DFT results

Cd3HgS2Se2 (Pmm2) was studied in PBEsol, where its formation energy equals -0.50 eV/atom. Within HSE06, K₄H₃F (I4/mmm, tetragonal) is found to have a calculated smallest direct gap of 4.808 eV. CuAl₂O₄ spinel was studied in r2SCAN (remark: doubtful: the cell's symmetry or starting geometry may have kept it from a lower structure), where its density of states within about 0.4 eV of the Fermi level equals 0.426 states/eV per atom. Measurements on unstrained BP (F-43m) find a volume of 11.77 Å³/atom (diffraction). wurtzite BP (P63mc) (+0.75% biaxial strain in the (11-20) plane) was studied in r2SCAN, where its volume equals 11.8 Å³/atom. Sc2YGaN4 (C2/m) (on the lattice of Sc2InGaN4) was studied in r2SCAN, where its mean distance to the nearest neighbour equals 2.176 Å and its mean distance from the Y site to its 6 nearest neighbours equals 2.306 Å. Within PET-OMAD-S (machine-learned potential), Be₆ZnS₂Se₅ (R3m, rhombohedral) is found to have a shear modulus (Hill average) of 48.50 GPa, a Young's modulus (Hill average) of 120.4 GPa, an elastic constant C11 of 146.5 GPa, an elastic constant C12 of 45.02 GPa, an elastic constant C13 of 36.44 GPa and an elastic constant C33 of 168.8 GPa. Within PET-OMAD-S (machine-learned potential), PtIr (Pmmn, orthorhombic) is found to have a shear modulus (Hill average) of 145.5 GPa, a Young's modulus (Hill average) of 376.0 GPa, a Poisson's ratio (Hill average) of 0.292, a longitudinal speed of sound in a polycrystal of 4.728 km/s, a transverse speed of sound in a polycrystal of 2.564 km/s and an elastic Debye temperature of 349.1 K. Within rSCAN, MoVW₂ (F4̄3m, cubic) is found to have a density of states within about 0.2 eV of the Fermi level of 0.436 states/eV per atom and a mean Fermi velocity of 7.311 10⁵ m/s. Within PBEsol, Sc4Co (I4/m) (+1% biaxial strain in the (100) plane) is found to have a volume of 20.2 Å³/atom. Experimentally, Sn2S3 (Pnma) has a band gap of 1.14 eV (powder, optical measurement). Sn₂S₃ (C2/m, monoclinic) was studied in HSE06+D3(BJ), where its calculated band gap equals 0.00 eV. Pb₂Fe₂OS₂F₂ (I4/mmm, tetragonal) (at 6 GPa) was studied in PBEsol, where its density of states within about 0.2 eV of the Fermi level equals 0.566 states/eV per atom. LaInTe₂ (R3m, rhombohedral) (+1% strain applied along the [112̄0] axis) was studied in PBEsol, where its energy relative to the unstrained cell equals 0.301 meV/atom and its uniaxial stress, positive in tension equals 0.267 GPa. chalcopyrite ZnSnP2 (I-42d) (+1.6% uniaxial strain along [001]) was studied in PBEsol, where its lowest optical phonon at the zone centre (negative if imaginary) equals 80.29 cm⁻¹. Within rVV10, GeIn₄STe₆ (P3̄m1, trigonal) is found to have a density of states within about 0.4 eV of the Fermi level of 0.417 states/eV per atom. In₅Ga₂N₅As₂ (R3m, rhombohedral) (at 3 GPa) was studied in r2SCAN, where its density of states within about 0.4 eV of the Fermi level equals 0.095 states/eV per atom. Within HISS, Pb₃GeSe₄ (P4/mmm, tetragonal) (constrained to the Pb₃SnSe₄ lattice) is found to have a calculated smallest direct gap of 0.787 eV.